First-principles data

According to GGA-PBEsol, AlInO2Se (P2/m, no. 10) (at 10 gigapascals) has a lattice parameter a of 3.828 angstrom, a b of 3.355 angstrom, a cell parameter along the c axis of 5.661 angstrom, a D_calc of 6.123 g/cm^3, an average nearest-neighbour interatomic distance of 1.990 angstrom and an Al-site bond length averaged over the 2 nearest neighbours of 1.754 angstrom.
According to r²SCAN, intermetallic Y3ScCu4 (Im-3m, no. 229) (biaxially strained by +1% in the (111) plane) has a lattice parameter a of 6.848 angstrom, a D_calc of 5.853 g/cm^3, an average nearest-neighbour interatomic distance of 2.930 angstrom, a shortest Sc nearest-neighbour distance of 2.930 angstrom, a longest Sc–X distance (X = first-shell neighbor) of 2.977 angstrom and an ε_⊥ (normal to the (111) plane) of -0.775 %.
According to GGA-PBEsol, Ga (Cmce, no. 64) has a lattice parameter a of 4.474 angstrom, a cell parameter along the c axis of 4.481 angstrom, a D_calc of 6.087 g/cm^3 and an average nearest-neighbour interatomic distance of 2.480 angstrom. Experimentally, it has a = 4.52 Å (A11, 293 K, on the paper's own axes) and a density of 5.91 g/cm³ (complex, 298 K).
According to PBE+D3(BJ), BiSbTe3 (R-3m, no. 166) (R-3m configuration, 0% heteroatomic pairs) has a lattice parameter a of 4.330 angstrom, a cell parameter along the c axis of 60.09 angstrom, a D_calc of 7.286 g/cm^3 and an average nearest-neighbour interatomic distance of 3.071 angstrom.
According to GGA-PBEsol, CdCO (I212121, no. 24) (biaxially strained by +3% in the (001) plane) has a lattice parameter a of 3.838 angstrom, a cell parameter along the c axis of 8.427 angstrom, a D_calc of 4.353 g/cm^3, an average nearest-neighbour interatomic distance of 1.680 angstrom, a shortest C nearest-neighbour distance of 1.432 angstrom and a longest C–X distance (X = first-shell neighbor) of 1.432 angstrom.
At the PBE+U level, the calcium iron rhenium oxide Ca4Fe6ReO16 (Fmm2, no. 42) shows a lattice parameter a of 14.00 angstrom, a b of 14.01 angstrom and a cell parameter along the c axis of 9.642 angstrom.
At the GGA-PBEsol level, Ga2PAs (P3m1, no. 156) (biaxially strained by +3% in the (0001) plane) shows a lattice parameter a of 4.026 angstrom, a cell parameter along the c axis of 6.380 angstrom, a D_calc of 4.550 g/cm^3, an average nearest-neighbour interatomic distance of 2.410 angstrom, a shortest As nearest-neighbour distance of 2.463 angstrom and a longest As–X distance (X = first-shell neighbor) of 2.465 angstrom.
At the r²SCAN level, the cobalt nickel silicide Co3NiSi8 (C2/m, no. 12) (uniaxial strain ∥ [010]: +0.5%) shows a lattice parameter a of 12.49 angstrom, a b of 3.780 angstrom, a cell parameter along the c axis of 6.500 angstrom, a D_calc of 5.060 g/cm^3, an average nearest-neighbour interatomic distance of 2.294 angstrom and a shortest Co nearest-neighbour distance of 2.285 angstrom.
According to GGA-PBEsol, Sc2ZrAs2S2 (Pmmm, no. 47) (biaxially strained by +3% in the (010) plane) has a lattice parameter a of 5.320 angstrom, a b of 5.233 angstrom, a cell parameter along the c axis of 5.460 angstrom, a D_calc of 4.316 g/cm^3, an average nearest-neighbour interatomic distance of 2.623 angstrom and a shortest As nearest-neighbour distance of 2.616 angstrom.
According to GGA-PBEsol, Mg2Zn2SiGeO8 (Imm2, no. 44) has a lattice parameter a of 5.773 angstrom, a b of 5.847 angstrom, a cell parameter along the c axis of 8.209 angstrom, a D_calc of 4.891 g/cm^3 and an average nearest-neighbour interatomic distance of 1.821 angstrom.
At the rev-vdW-DF2 level, B6N5As (R32, no. 155) (at 3 gigapascals) shows a lattice parameter a of 4.610 angstrom, a cell parameter along the c axis of 18.56 angstrom, a D_calc of 3.059 g/cm^3, an average nearest-neighbour interatomic distance of 1.509 angstrom, a shortest As nearest-neighbour distance of 1.817 angstrom and a longest As–X distance (X = first-shell neighbor) of 1.817 angstrom.
At the GGA-PBE level, Li4CaB2O6 (Pnnm) shows a lattice parameter a of 8.130 angstrom, a b of 9.318 angstrom, a cell parameter along the c axis of 3.505 angstrom, a D_calc of 2.319 g/cm^3, an average nearest-neighbour interatomic distance of 1.643 angstrom and a shortest Ca nearest-neighbour distance of 2.342 angstrom. Experiment gives it a = 8.095 Å (powder, diffraction, on the paper's own axes).
At the GGA-PBEsol level, tetragonal ZnV2O4 shows a lattice parameter a of 5.848 angstrom, a cell parameter along the c axis of 8.394 angstrom, a D_calc of 5.350 g/cm^3 and an average nearest-neighbour interatomic distance of 1.953 angstrom. As measured, ZnV2O4 (I41/amd) has a = 5.953, c = 8.374 Å (1.8 K, neutron powder diffraction). As measured, ZnV2O4 (Fd-3m) has a density of 5100 kg/m³, or 5.1 g/cm³.
At the PBE+U level, the potassium barium iron oxide KBaFeO3 (Cmce, no. 64) shows a lattice parameter a of 5.897 angstrom, a b of 11.67 angstrom and a cell parameter along the c axis of 12.92 angstrom. When KBaFeO3 (Cmce) is measured, a = 5.804, b = 11.528, c = 12.776 Å (diffraction, on the paper's own axes).
At the r²SCAN level, Ba2LaNbO6 (C2/m) shows a lattice parameter a of 10.53 angstrom, a b of 6.092 angstrom, a cell parameter along the c axis of 6.171 angstrom, a D_calc of 6.180 g/cm^3, an average nearest-neighbour interatomic distance of 2.181 angstrom and a conventional unit cell angle β of 125.1 degrees.
At the GGA-PBEsol level, ScGaAl2O6 (R3) shows a lattice parameter a of 4.979 angstrom, a cell parameter along the c axis of 13.24 angstrom, a D_calc of 4.637 g/cm^3 and an average nearest-neighbour interatomic distance of 1.899 angstrom.